Calculated properties

formula; symmetry; case; method; remark; result; experimental value
SnHg₂Cu₂Se₅; Cc; -; r2SCAN+rVV10; -; "density 6.88 g/cm³; E_hull (compound itself excluded from the hull) 17 meV/atom; atomisation energy per atom 2.97 eV atom⁻¹; total density of states (TDOS) at E_F 0.01 per eV per atom"; -
Ba₂PF; C2/m; -; r2SCAN meta-GGA; -; formation energy from the elements -2.33 eV atom⁻¹; -
VCu₃O₅; P2₁/m; -; r2SCAN+U; -; "site magnetic moment (max.) 0.58 μ_B; J_s 0.00 T; energy advantage of parallel spin alignment over the best alternative arrangement -8 meV per magnetic atom"; -
Y6Mn3Ni7Ga2; C2/m; -; r2SCAN meta-GGA; -; "site magnetic moment (max.) 3.48 μ_B; J_s 0.00 T; abs(P(E_F)) 0.00 %; energy advantage of parallel spin alignment over the best alternative arrangement -129 meV per magnetic atom"; -
KNiO2; P41212; -; HSE06 hybrid DFT; -; "site magnetic moment (max.) 1.92 μ_B; J_s 0.00 T; energy advantage of parallel spin alignment over the best alternative arrangement -189.9 meV per magnetic atom"; -
Sc5MgSi; P21/m; -; r2SCAN meta-GGA; -; "density 2.88 g/cm³; E_hull (compound itself excluded from the hull) 42 meV/atom; atomisation energy per atom 4.07 eV atom⁻¹; total density of states (TDOS) at E_F 0.69 per eV per atom"; -
CoFeSi; C2/m; double counting: fixed, bands: pbesol, kelvin: 600; PBEsol+DMFT at 600 K with a fixed double counting; -; minimum of the magnetic-ion character at the VBM and at the CBM (DMFT, 0 if gapless or if the gap is set by a wide band) 0.00 %; -
MoTaKO₆(001); P4bm; -; r2SCAN+rVV10; may be polar; surface formation energy 0.89 J m-2; -
Al₆CuRu₁₆Mn₆V₂Si; Fm3̄m; -; r2SCAN meta-GGA; -; "modulus of elasticity in shear 137 GPa; Young's modulus of elasticity 344 GPa"; -
Nb2ReN3; P-62m; -; r2SCAN meta-GGA; -; formation energy from the elements -0.85 eV atom⁻¹; -
Au₃Ag₄Ca₃; Pnma; -; r2SCAN meta-GGA; -; "density 8.58 g/cm³; E_hull (compound itself excluded from the hull) 44 meV/atom; atomisation energy per atom 3.28 eV atom⁻¹; total density of states (TDOS) at E_F 0.40 per eV per atom"; -
Cu₃AsP; P3̄m1; -; r2SCAN+rVV10; -; density 6.64 g/cm³; -
Fe₂Mn₂O₅; P3m1; -; r2SCAN+U+rVV10; -; atomic volume 11.5 Å3/atom; -
TiOs3O8; P2; -; DFT (PBEsol); -; "density 10.15 g/cm³; E_hull (compound itself excluded from the hull) 23 meV/atom; total density of states (TDOS) at E_F 0.36 per eV per atom"; -
Li2BaSn; Pmmn; -; r2SCAN meta-GGA; -; formation energy from the elements -0.57 eV atom⁻¹; -
Sn₂AlSe₅F; C2/m; -; r2SCAN+rVV10; -; "density 5.29 g/cm³; E_hull (compound itself excluded from the hull) 44 meV/atom; atomisation energy per atom 3.80 eV atom⁻¹"; -
AgV₂La; Pmma; -; r2SCAN meta-GGA; -; calculated bandgap energy 0.00 eV; -
pyrolusite (manganese dioxide); -; -; r2SCAN+U; -; "site magnetic moment (max.) 2.52 μ_B; J_s 0.00 T; energy advantage of parallel spin alignment over the best alternative arrangement -31 meV per magnetic atom"; ordered moment = 2.34 μB (rutile, for Mn, neutron scattering)
InCoBaO₄; P2₁/m; -; r2SCAN+U; -; calculated E_g^dir 1.90 eV; -
TaMgN₂; Pnnm; no spin; r2SCAN meta-GGA; -; "density 9.38 g/cm³; atomisation energy per atom 6.15 eV atom⁻¹"; -
HgZnAs4; C2; -; QSGW; -; E_g^dir (QSGW) 1.58 eV; -
TiGeMoS4; P1; -; r2SCAN+rVV10; -; net spin moment 0.00 μB/atom; -
PbCdPt₄Th₄; P4/m; -; r2SCAN meta-GGA; -; net spin moment 0.00 μB/atom; -
Fe₂CdS₄; I4̄; -; r2SCAN meta-GGA; -; atomic volume 22.6 Å3/atom; -